DFT (r2SCAN) run on TlYbS2 in R-3m finished: incompressibility = 48 GPa
DFT (r2SCAN) run on LiNiSi2O6 in C2/c finished: net spin moment = 0.10 μB per atom
DFT (r2SCAN) run on monoclinic TaO(AsO4) in No. 5 finished: D_calc = 6.42 g/cm^3, decomposition energy (negative if stable) = 13 meV atom⁻¹, E_coh = 5.78 eV atom⁻¹
QSGW with the vertex run on half-Heusler LiZnN finished: fundamental gap from vertex-corrected quasiparticle self-consistent GW = 2.42 eV, lowest direct QP bandgap (QSGW incl. vertex correction) = 2.42 eV [experiment: band gap = 1.98 eV (photoacoustic spectroscopy)]
DFT (r2SCAN) run on Y4CF6 in P42/nmc finished: calculated bandgap energy = 0.91 eV
r2SCAN+rVV10 run on tetragonal USbTe in No. 129 (remark: the magnetic order is undecided) finished: net spin moment = 0.91 μB per atom [experiment: saturation moment per atom = 0.6433 μB (2 K, vibrating-sample magnetometry)]
an optimally tuned hybrid (PBE-based, with a spin-orbit correction) run on orthorhombic TlAgS in No. 62 finished: calculated optimally tuned hybrid-functional separation between the lowest direct gap and the fundamental gap = 0.00 eV
DFT (r2SCAN) run on orthorhombic RbSbOF4 in No. 74 finished: mean atomic volume = 17.3 Å3/atom
DFT (r2SCAN) run on cubic LaMnNi2 in No. 225 finished: site magnetic moment (max.) = 4.24 μ_B, magnetic polarization J = 0.82 T, absolute value of the spin polarization at E_F = 13 %, energy by which FM order is favored over the best competing order = 29 meV per magnetic atom
r2SCAN+D4 run on triclinic I3Cl in No. 2 finished: net spin moment = 0.00 μB per atom
DFT (PBE) run on WFe2 in Fd-3m finished: D_calc = 13.27 g/cm^3, decomposition energy (negative if stable) = 24 meV atom⁻¹, E_coh = 6.09 eV atom⁻¹, Fermi-level density of states = 1.30 per eV per atom
DFT (r2SCAN) run on Zr4Ta2C5 in C2/m finished: mean atomic volume = 13.4 Å3/atom
DFT (r2SCAN) run on monoclinic YFeGe2 in No. 11 finished: heat of formation = -0.47 eV atom⁻¹
DFT (r2SCAN) run on Rb3VO4 in P-421c finished: heat of formation = -2.31 eV atom⁻¹
r2SCAN+rVV10 run on tetragonal RbZn2AlAs3 in No. 131 finished: mean atomic volume = 24.0 Å3/atom
DFT (r2SCAN) run on rhombohedral Al5C3N in No. 166, no spin finished: D_calc = 3.02 g/cm^3, E_coh = 5.53 eV atom⁻¹, Fermi-level density of states = 0.05 per eV per atom [experiment: Al5C3N (P63mc): density = 3.039 g/cm³ (X-ray density, X-ray diffraction)]